Calculated properties

According to DFT-HSE06, Bi1 K1 Se2 (space group R3m, No. 160) has a calculated bandgap energy of 1.62 eV. When Bi1 K1 Se2 (R-3m) is measured, the optical gap is 1.09 eV (at room temperature, by diffuse reflectance, on a powder).
According to BEEF-vdW, the (110) surface of Hf3Ru2Pd (space group P4/mmm) (9.0 Å film) has a calculated bandgap energy of 0.00 eV.
According to DFT-HSE06, the (100) surface of Na2CN2 (space group C2/m) (14.2 Å film) has a calculated bandgap energy of 3.39 eV.
According to DFT-r2SCAN, ZrMoGe (space group Pnma) has a calculated bandgap energy of 0.00 eV.